Computed values

r2SCAN meta-GGA predicts that tetragonal Al2GeAs in P-4m2, #115 has a mean atomic volume of 23 Å3/atom. r2SCAN meta-GGA gives monoclinic V2Ba2TlCsO8 in P2_1, #4 a mean atomic volume of 18 Å3/atom. r2SCAN meta-GGA gives monoclinic Be2K2Si3O9 in P2_1/c, #14 a mean atomic volume of 13 Å3/atom. r2SCAN+U gives CaFeO3 in Pnma a mean atomic volume of 11 Å3/atom. r2SCAN+D4 gives alpha-Zr in P6_3/mmc, #194 a mean atomic volume of 23 Å3/atom. In experiments on it, the volume is 23.28 Å³/atom (diffraction). r2SCAN+rVV10 gives tetragonal BeBi2B2O7 in P-42_1m, #113 a mean atomic volume of 10 Å3/atom. r2SCAN meta-GGA gives tetragonal Ni2MnSc in P4/mmm, #123 a mean atomic volume of 14 Å3/atom. r2SCAN+U gives orthorhombic NbTaMnO6 in P2_12_12, #18 a mean atomic volume of 12 Å3/atom.